Computed values

At the PBE level, BVSi$_{2}$ (R3m) (pressure: 8 GPa) shows a DOS near E$_{F}$ (about ±0.2 eV) of 0.442 states/eV per atom and an avg. Fermi velocity v$_{F}$ of 4.699 10⁵ m/s.
Measurements on unstrained SnO (P4/nmm) find a volume of 18.13 Å³/atom (296 K, diffraction). At the PBE+D3(BJ) level, α-tin monoxide (P4/nmm) ((001) in-plane biaxial strain of -1.2%) shows a V/N of 17.2 A^3/atom.
According to PBE, InAlP2 (R3m) (on the lattice of GaAlP2) (remark: without LO-TO splitting) has a maximum zone-center phonon frequency (no LO-TO splitting) of 474 cm⁻¹.
According to PET-OMat-S (machine-learned potential), B$_{3}$BiAsSb (P3m1) has a heat of formation of 0.49 eV/atom.
According to PBEsol, Na$_{2}$ThN$_{2}$ (P$\bar{3}$) (pressure: 6 GPa) has a directionally averaged hole effective mass (harmonic mean) of 1.031 m₀.
Measurements on La (Im-3m) find a C44 of 10 GPa (bcc, bcc phase, stabilised by temperature). According to PBE+D3, lanthanum (Im$\bar{3}$m) (remark: doubtful: the cell is unstable against strain in DFT) has an elastic tensor component C$_{11}$ of -8.62 GPa, an elastic tensor component C$_{12}$ of 42.76 GPa and an elastic tensor component C$_{44}$ of 4.23 GPa.
At the PBEsol level, PdCd$_{3}$ (Pm$\bar{3}$m) shows an elastic tensor component C$_{44}$ of 49.34 GPa, a ν$_{H}$ of 0.365, a longitudinal sound velocity v$_{l}$ (polycrystalline) of 3.791 km/s, a speed of sound (shear waves, polycrystal) of 1.750 km/s and a Debye temperature (elastic) of 223.6 K.
According to HSE06, Ca2TiRuO6 (I4/m) (on the lattice of Sr2TiRuO6) has a calculated band-gap energy of 0.00 eV.
According to PBE+U, Li$_{2}$MnCoO$_{3}$ (P2$_{1}$2$_{1}$2$_{1}$) has a maximum atom-resolved spin moment of 4.490 μB.
According to HSE06@PBE, Ge$_{2}$As$_{2}$Te$_{5}$ (P$\bar{3}$m1) has a calculated band-gap energy of 0.52 eV.
At the AM05 level, TaNb$_{2}$CO$_{2}$ (Cm) shows a DOS near E$_{F}$ (about ±0.2 eV) of 0.497 states/eV per atom.
According to PET-OMat-S (machine-learned potential), VHfNbO$_{6}$ (Cm) (remark: without LO-TO splitting) has a maximum zone-center phonon frequency (no LO-TO splitting) of 773 cm⁻¹.